First-principles data

Compound & Space group & Functional & Remark & Result & measured \\
\hline
YMn4Fe8 & Fmm2 & DFT-r2SCAN & - & highest magnetic moment on any atom 3.61 μ_B; magnetisation μ$_{0M}$ 1.25 T; abs(P(E$_F$)) 31 %; E(lowest non-FM order) − E(FM) -84 meV per magnetic atom & - \\
Li$_2$MoTe$_3$ & C2/m, no. 12 & DFT-r2SCAN & - & highest magnetic moment on any atom 1.31 μ_B; magnetisation μ$_{0M}$ 0.00 T; abs(P(E$_F$)) 0.00 %; E(lowest non-FM order) − E(FM) -15 meV per magnetic atom & - \\
Cs$_2$CoBr$_4$ & Pnma, no. 62 & r²SCAN+rVV10 & - & highest magnetic moment on any atom 2.48 μ_B; magnetisation μ$_{0M}$ 0.00 T; E(lowest non-FM order) − E(FM) -3 meV per magnetic atom & - \\
YBiIrO$_5$ & C2/m, no. 12 & r²SCAN+rVV10 & - & highest magnetic moment on any atom 0.36 μ_B; magnetisation μ$_{0M}$ 0.00 T; abs(P(E$_F$)) 0.00 %; E(lowest non-FM order) − E(FM) -17 meV per magnetic atom & - \\
TiGeMoO$_6$ & Pmn2$_1$, no. 31 & r²SCAN+U & - & highest magnetic moment on any atom 1.02 μ_B; magnetisation μ$_{0M}$ 0.00 T; E(lowest non-FM order) − E(FM) -73 meV per magnetic atom & - \\
AcMn$_2$P$_2$ & I4/mmm, no. 139 & DFT-r2SCAN & - & highest magnetic moment on any atom 3.55 μ_B; magnetisation μ$_{0M}$ 0.00 T; abs(P(E$_F$)) 0.00 %; E(lowest non-FM order) − E(FM) -302 meV per magnetic atom & - \\
CuMgV$_2$O$_6$ & Pna2$_1$, no. 33 & r²SCAN+U & the magnetic order is undecided & highest magnetic moment on any atom 0.82 μ_B; magnetisation μ$_{0M}$ 0.11 T; E(lowest non-FM order) − E(FM) 0.0 meV per magnetic atom & - \\
CuAsF$_5$ & P2$_1$, no. 4 & r²SCAN+rVV10 & - & highest magnetic moment on any atom 0.74 μ_B; magnetisation μ$_{0M}$ 0.00 T; E(lowest non-FM order) − E(FM) -26 meV per magnetic atom & - \\
FrFe$_2$Cl$_7$ & P2/c, no. 13 & r²SCAN+U & - & highest magnetic moment on any atom 3.98 μ_B; magnetisation μ$_{0M}$ 0.00 T; E(lowest non-FM order) − E(FM) -2 meV per magnetic atom & - \\
Y3B2 & Cmmm & DFT-r2SCAN & the magnetic order is undecided & highest magnetic moment on any atom 0.11 μ_B; magnetisation μ$_{0M}$ 0.08 T; abs(P(E$_F$)) 4 %; E(lowest non-FM order) − E(FM) 2 meV per magnetic atom & - \\
Mn7C & C2/m & DFT-r2SCAN & - & highest magnetic moment on any atom 4.04 μ_B; magnetisation μ$_{0M}$ 0.34 T; abs(P(E$_F$)) 6 %; E(lowest non-FM order) − E(FM) -218 meV per magnetic atom & - \\
AlB$_8$ & Pm, no. 6 & DFT-r2SCAN & the magnetic order is undecided & highest magnetic moment on any atom 0.11 μ_B; magnetisation μ$_{0M}$ 0.02 T; abs(P(E$_F$)) 16 % & - \\
2H-BaMnO$_3$ & P6$_3$/mmc, no. 194 & DFT-r2SCAN & - & highest magnetic moment on any atom 2.39 μ_B; magnetisation μ$_{0M}$ 0.00 T; E(lowest non-FM order) − E(FM) -160 meV per magnetic atom & ordered moment = 1.31 μB (for Mn, 1.7 K, neutron powder diffraction) \\
Sc2CoSi2 & C2/m & DFT-r2SCAN & the magnetic order is undecided & highest magnetic moment on any atom 0.66 μ_B; magnetisation μ$_{0M}$ 0.02 T; abs(P(E$_F$)) 29 %; E(lowest non-FM order) − E(FM) 0.0 meV per magnetic atom & - \\
Sr$_2$GaCrPO$_3$ & P4/nmm, no. 129 & DFT-r2SCAN & - & highest magnetic moment on any atom 2.64 μ_B; magnetisation μ$_{0M}$ 0.00 T; abs(P(E$_F$)) 0.00 %; E(lowest non-FM order) − E(FM) -133 meV per magnetic atom & - \\
BaFe$_4$O$_7$ & P$\bar{3}$1c, no. 163 & r²SCAN+U & - & highest magnetic moment on any atom 3.95 μ_B; magnetisation μ$_{0M}$ 0.00 T; E(lowest non-FM order) − E(FM) -280 meV per magnetic atom & - \\
Sc$_2$MnNi$_2$Ga & P$\bar{3}$m1, no. 164 & DFT-r2SCAN & the magnetic order is undecided & highest magnetic moment on any atom 3.25 μ_B; magnetisation μ$_{0M}$ 0.00 T; abs(P(E$_F$)) 0.00 %; E(lowest non-FM order) − E(FM) -173 meV per magnetic atom & - \\
Mn10C2N3 & I41md & r²SCAN+rVV10 & - & highest magnetic moment on any atom 3.27 μ_B; magnetisation μ$_{0M}$ 0.26 T; abs(P(E$_F$)) 5 %; E(lowest non-FM order) − E(FM) -107.1 meV per magnetic atom & - \\
Ta$_3$Fe$_2$Si & P2/m, no. 10 & DFT-r2SCAN & - & highest magnetic moment on any atom 2.41 μ_B; magnetisation μ$_{0M}$ 0.00 T; abs(P(E$_F$)) 0.00 %; E(lowest non-FM order) − E(FM) -21 meV per magnetic atom & - \\
Mg4MnBi2Te2 & P3m1 & r²SCAN+rVV10 & - & highest magnetic moment on any atom 4.33 μ_B; magnetisation μ$_{0M}$ 0.00 T; E(lowest non-FM order) − E(FM) -77 meV per magnetic atom & - \\
CeFeC2 & Cc & DFT-r2SCAN & - & highest magnetic moment on any atom 1.45 μ_B; magnetisation μ$_{0M}$ 0.00 T & - \\
CrMn$_3$Ga$_2$ & P4mm, no. 99 & DFT-PBEsol & - & highest magnetic moment on any atom 0.92 μ_B; magnetisation μ$_{0M}$ 0.00 T; abs(P(E$_F$)) 0.00 %; E(lowest non-FM order) − E(FM) -7 meV per magnetic atom & - \\
MnCr$_5$N$_3$ & Cm, no. 8 & DFT-r2SCAN & - & highest magnetic moment on any atom 3.09 μ_B; magnetisation μ$_{0M}$ 0.00 T; abs(P(E$_F$)) 0.00 % & - \\
MnPdGe$_2$ & P2/m, no. 10 & DFT-r2SCAN & - & highest magnetic moment on any atom 3.55 μ_B; magnetisation μ$_{0M}$ 0.00 T; abs(P(E$_F$)) 0.00 %; E(lowest non-FM order) − E(FM) -18 meV per magnetic atom & - \\